Benchmark for superfluorous phase B (Mg10Si3O14F4)

Volume. Calculations give 9.76 Å³/atom with r2SCAN. Measurements give 9.83 Å³/atom (diffraction).